Computed values

[r2SCAN] InGaSbAs in Cm: atomic volume = 28.7 Å³ per atom
[rMS-RPBEl] SrMgYTaO6 in F-43m: atomic volume = 12.6 Å³ per atom
[r2SCAN] cotunnite HfO2 in Pnma, +3% biaxial strain in the (001) plane: atomic volume = 10.1 Å³ per atom [measured: unstrained HfO2 (P21/c): volume 11.53 Å³/atom (diffraction)]
[SG4] Bi2In5P2Sb in #5, +0.75% biaxial strain in the (001) plane: atomic volume = 31.7 Å³ per atom
[HSE06] AlNi4Ti2Zn in #164: atomic volume = 13.0 Å³ per atom
[HSE06] NiPdSi in #129: atomic volume = 12.5 Å³ per atom
[MACE-MPA-0 (machine-learned potential)] B2Ta3 in #127, -4.5% biaxial strain in the (110) plane: atomic volume = 12.0 Å³ per atom
[r2SCAN] Ca2Cr2Cu2S5Te in #6: atomic volume = 19.4 Å³ per atom
[rev-vdW-DF2] alpha-F2Kr in #139, at 1.5 GPa: atomic volume = 17.0 Å³ per atom
[PBEsol] Mo2O4Sr in #74: atomic volume = 12.4 Å³ per atom
[HISS] Pb3SSe3Zn in #8: atomic volume = 28.3 Å³ per atom
[PBEsol] Cs3O2PS2 in #44: atomic volume = 29.5 Å³ per atom